Computed values

Compound & Space group & System & Functional & Remark & Result & measured \\
\hline
rhombohedral BVC2 & No. 160 & - & MACE-MPA-0 (machine-learned potential) & - & lowest zone-center optical phonon frequency (negative if imaginary) 98.00 cm⁻¹ & - \\
rhombohedral K4HgP2 & No. 166 & - & PBEsol & - & E_form -0.37 eV per atom & - \\
orthorhombic Sc4InN5 & No. 71 & (100) in-plane biaxial strain of +1.5% & PBEsol & - & lattice parameter a 3.175 angstrom; length of lattice vector b 4.579 angstrom; lattice constant c 16.15 angstrom; mass per unit volume 5.158 g/cm^3; average nearest-neighbor distance ⟨d_NN⟩ 2.236 angstrom; smallest first-neighbour distance of nitrogen 2.207 angstrom & - \\
C14 SrMg2 & No. 194 & - & PBE & - & volume 31.3 Å³ per atom & volume = 31.40 Å³/atom (diffraction) \\
wurtzite mercury sulfide & No. 186 & - & PET-OMat-S (machine-learned potential) & - & Hill shear modulus 16.01 GPa; polycrystalline Young's modulus (Hill) 43.40 GPa; c11 72.08 GPa; c12 42.43 GPa; c13 34.64 GPa; c33 84.26 GPa & - \\
Ca2BiTaO6 & I4/m & - & PBEsol & - & calculated band gap 2.46 eV & - \\
tetragonal PbTiO3 & P4mm & - & PBE & doubtful: it relaxed to a cell whose proportions differ from the given one's by over 8% & volume 14.1 Å³ per atom & volume = 12.62 Å³/atom (298 K, diffraction) \\
SnSe2 & - & sheet, on the lattice of SnS2 & HSE06 & - & valence band maximum below the vacuum level 6.12 eV & - \\
monoclinic Rb2GeSe3 & No. 12 & uniaxially strained by -2.4% along [001], zero transverse strain & PBEsol & - & average nearest-neighbor distance ⟨d_NN⟩ 2.679 angstrom; smallest first-neighbour distance of selenium 2.306 angstrom; longest Se–neighbour distance in the first coordination sphere 2.439 angstrom & - \\
GeSiO4 & P21 & -1.5% uniaxial strain along [100] & PBEsol & - & longest O–neighbour distance in the first coordination sphere 1.754 angstrom; mean ε_trans 0.034 % & - \\
tetragonal TiNbN2 & No. 123 & -1% uniaxial deformation along [110] & PBEsol & - & density of states within about 0.2 eV of the Fermi energy 0.443 states/eV per atom; ⟨v_F⟩ 8.202 10⁵ m/s & - \\
rhombohedral Zr5C2N3 & No. 166 & ε_biax = +3% in the (0001) plane, all other strains zero & PET-OMAD-S (machine-learned potential) & - & strain-induced change in total energy 34.45 meV per atom; direction-averaged in-plane stress σ_ip (positive for tension) 13.95 GPa & - \\